{"compound": "C6K2N6Pt", "space_group": "P-31m, trigonal", "system": "Ge substituting for C (GeC), 1 out of 18", "method": "HSE06 hybrid DFT", "computed maximum gap around the Fermi energy [eV]": 4.201, "computed gap between the highest occupied and lowest unoccupied levels [eV]": 4.201}
{"compound": "barium thiosilicate", "space_group": "Ama2, orthorhombic", "method": "r2SCAN meta-GGA", "computed maximum gap around the Fermi energy [eV]": 3.466, "computed gap between the highest occupied and lowest unoccupied levels [eV]": 3.466}
{"compound": "InAl5P2As4", "space_group": "Pm", "method": "AK13", "computed maximum gap around the Fermi energy [eV]": 2.251, "computed gap between the highest occupied and lowest unoccupied levels [eV]": 2.251}
{"compound": "ScGa4AlN6", "space_group": "P3m1", "method": "evGW0@r²SCAN", "computed maximum gap around the Fermi energy [eV]": 3.804, "computed gap between the highest occupied and lowest unoccupied levels [eV]": 3.804}
{"compound": "B1 indium(III) nitride", "system": "neutral interstitial F (F(i)), supercell of 32 atoms", "method": "HSE06 hybrid DFT", "computed maximum gap around the Fermi energy [eV]": 0.487, "computed gap between the highest occupied and lowest unoccupied levels [eV]": 0.000, "lab value": "undoped InN (P63mc): band gap 0.7 eV (photoluminescence)"}
{"compound": "SSeZr", "space_group": "P3m1, trigonal", "system": "neutral S on the Se site (SSe) (site 1 of 4), supercell of 36 atoms", "method": "rVV10", "computed maximum gap around the Fermi energy [eV]": 0.241, "computed gap between the highest occupied and lowest unoccupied levels [eV]": 0.241, "lab value": "undoped SSeZr (alloy, P-3m1): band gap 1.32 eV (optical absorption)"}
{"compound": "ordered Cd0.5Hg0.5S", "space_group": "I-42d, tetragonal", "method": "M06-HF", "computed maximum gap around the Fermi energy [eV]": 5.695, "computed gap between the highest occupied and lowest unoccupied levels [eV]": 5.695}
{"compound": "strontium orthostannate", "space_group": "P4_2/ncm, tetragonal", "method": "DSH", "computed maximum gap around the Fermi energy [eV]": 6.205, "computed gap between the highest occupied and lowest unoccupied levels [eV]": 6.205, "lab value": "Sr2SnO4 (Cmce): optical gap 4.6 eV (roughly, at an unstated temperature, by optical absorption)"}
{"compound": "wurtzite-stannite Cu2MgS4Si", "method": "DD-r²SCANH", "computed maximum gap around the Fermi energy [eV]": 3.443, "computed gap between the highest occupied and lowest unoccupied levels [eV]": 3.443, "lab value": "band gap 3.2 eV (powder, UV/Vis/NIR diffuse reflectance)"}
{"compound": "CaCl2Cs2I2", "space_group": "I4/mmm, tetragonal", "system": "S substituting for Cl (SCl), 1 out of 10", "method": "r²SCAN+D3(BJ)-ATM", "computed maximum gap around the Fermi energy [eV]": 3.832, "computed gap between the highest occupied and lowest unoccupied levels [eV]": 1.041}
{"compound": "Br2S2Zr", "system": "Cl substituting for Br (ClBr) in a sheet, 25% Cl doping", "method": "DFT (PBEsol)", "computed maximum gap around the Fermi energy [eV]": 1.551, "computed gap between the highest occupied and lowest unoccupied levels [eV]": 1.551}
{"compound": "Pb6S5Se", "space_group": "Pmmm, orthorhombic", "system": "P substituting for S (PS) (site 3 of 3), 1 out of 10", "method": "r2SCAN meta-GGA", "computed maximum gap around the Fermi energy [eV]": 0.408, "computed gap between the highest occupied and lowest unoccupied levels [eV]": 0.000}
{"compound": "Ba2MnS3", "space_group": "Pnma", "system": "Al substituting for Mn, 12.5% Al", "method": "r2SCAN meta-GGA", "remark": "not the ground state; doubtful: the moment doesn't fit the electron count, so bands are partly filled on this k-mesh", "computed maximum gap around the Fermi energy [eV]": 1.675, "computed gap between the highest occupied and lowest unoccupied levels [eV]": 0.000}
{"compound": "ordered CdS0.5Se0.5", "space_group": "P-4m2, tetragonal", "system": "neutral missing Se atom (VSe), supercell of 32 atoms", "method": "HSE06 hybrid DFT", "computed maximum gap around the Fermi energy [eV]": 1.764, "computed gap between the highest occupied and lowest unoccupied levels [eV]": 1.764}
{"compound": "O6PtSr2Ti", "space_group": "I4/m, tetragonal", "method": "DFT (PBEsol)", "computed maximum gap around the Fermi energy [eV]": 1.014, "computed gap between the highest occupied and lowest unoccupied levels [eV]": 1.014}
{"compound": "As2Ba2Mg", "space_group": "Cmc2_1, orthorhombic", "method": "HSE06 hybrid DFT", "computed maximum gap around the Fermi energy [eV]": 1.506, "computed gap between the highest occupied and lowest unoccupied levels [eV]": 1.506}
{"compound": "tungsten tetrachloride", "space_group": "C2/m, monoclinic", "method": "r2SCAN meta-GGA", "computed maximum gap around the Fermi energy [eV]": 0.874, "computed gap between the highest occupied and lowest unoccupied levels [eV]": 0.398}
{"compound": "tantalum mononitride", "space_group": "I4_1md, tetragonal", "method": "DD-RSH-CAM", "computed maximum gap around the Fermi energy [eV]": 0.902, "computed gap between the highest occupied and lowest unoccupied levels [eV]": 0.902, "lab value": "TaN (ε, hexagonal, P-62m): band gap 0 eV (a metal, no gap)"}
{"compound": "ZnS", "space_group": "Cm", "system": "Re substituting for Zn (site 3 of 5), 1 in 15", "method": "HSE06 hybrid DFT", "remark": "doubtful: a missing or small moment may come from starting with too little spin, or none", "computed maximum gap around the Fermi energy [eV]": 1.121, "computed gap between the highest occupied and lowest unoccupied levels [eV]": 0.000, "cell spin magnetic moment [Bohr magnetons]": 1, "maximum local spin moment [Bohr magnetons]": 0.626, "lab value": "undoped ZnS (phase not stated): band gap 3.7 eV (298 K)"}
{"compound": "Mo2S3Se", "space_group": "Pmc21", "system": "neutral S vacancy (site 2 of 3), 24-atom cell", "method": "evGW0@r²SCAN", "computed maximum gap around the Fermi energy [eV]": 0.713, "computed gap between the highest occupied and lowest unoccupied levels [eV]": 0.713, "lab value": "Mo2S3Se (alloy, P63/mmc): optical gap 1.79 eV (1 layer, photoluminescence)"}
{"compound": "M'-yttrium tantalate", "space_group": "P2/c, monoclinic", "method": "GAM", "computed maximum gap around the Fermi energy [eV]": 4.144, "computed gap between the highest occupied and lowest unoccupied levels [eV]": 4.144, "lab value": "optical gap 5.1 eV (at an unstated temperature, from absorption and luminescence, on a powder)"}
{"compound": "cotunnite HfO2", "space_group": "Pnma", "system": "In substituting for Hf, 1 in 8", "method": "HISS", "computed maximum gap around the Fermi energy [eV]": 3.056, "computed gap between the highest occupied and lowest unoccupied levels [eV]": 2.407, "cell spin magnetic moment [Bohr magnetons]": 1, "maximum local spin moment [Bohr magnetons]": 0.753, "lab value": "HfO2 (phase not stated): band gap 5.6 eV (approximate, gate dielectric)"}
{"compound": "FKSe2Zr", "space_group": "P2_1/m, monoclinic", "method": "HSE06 hybrid DFT", "computed maximum gap around the Fermi energy [eV]": 1.969, "computed gap between the highest occupied and lowest unoccupied levels [eV]": 1.969}
{"compound": "beryllia", "space_group": "P4_2/mnm, tetragonal", "system": "Se substituting for Be (SeBe), 3.12% Se doping", "method": "HSE06 hybrid DFT", "computed maximum gap around the Fermi energy [eV]": 3.571, "computed gap between the highest occupied and lowest unoccupied levels [eV]": 3.571, "lab value": "undoped BeO (wurtzite, P63mc): band gap 10.6 eV"}
{"compound": "BaO8TiV2", "space_group": "C2/m, monoclinic", "system": "neutral vanadium on the Ti site, supercell of 48 atoms", "method": "DSH", "remark": "doubtful", "computed maximum gap around the Fermi energy [eV]": 5.161}
{"compound": "Cu2Se2SiTe2Zn", "space_group": "C2, monoclinic", "method": "HISS+SOC", "computed maximum gap around the Fermi energy [eV]": 1.716, "computed gap between the highest occupied and lowest unoccupied levels [eV]": 1.716}
{"compound": "InMn2O6Ta", "space_group": "R3, rhombohedral", "method": "r²SCAN0", "computed maximum gap around the Fermi energy [eV]": 5.031, "computed gap between the highest occupied and lowest unoccupied levels [eV]": 5.031, "maximum local spin moment [Bohr magnetons]": 4.429}
{"compound": "AsClNbO5Rb", "space_group": "P4/nmm, tetragonal", "method": "r2SCAN meta-GGA", "computed maximum gap around the Fermi energy [eV]": 3.750, "computed gap between the highest occupied and lowest unoccupied levels [eV]": 3.750}
{"compound": "CdInGaO4", "space_group": "Cm", "system": "N substituting for O (next to 2 Cd, 1 Ga and 1 In), 1 in 16", "method": "MS-PBEl", "computed maximum gap around the Fermi energy [eV]": 0.440, "computed gap between the highest occupied and lowest unoccupied levels [eV]": 0.440}
{"compound": "titanite-type CaGe2O5", "space_group": "C2/c, monoclinic", "method": "HSE12", "computed maximum gap around the Fermi energy [eV]": 5.256, "computed gap between the highest occupied and lowest unoccupied levels [eV]": 5.256}
{"compound": "InAl2BP4", "space_group": "Pm", "system": "neutral Al vacancy (site 1 of 2), 32-atom cell", "method": "r²SCAN+SOC", "computed maximum gap around the Fermi energy [eV]": 0.286, "computed gap between the highest occupied and lowest unoccupied levels [eV]": 0.000}
{"compound": "NiAsO2", "space_group": "P1", "method": "HSE06 hybrid DFT", "remark": "not the ground state", "computed maximum gap around the Fermi energy [eV]": 2.071, "computed gap between the highest occupied and lowest unoccupied levels [eV]": 2.071, "maximum local spin moment [Bohr magnetons]": 1.733}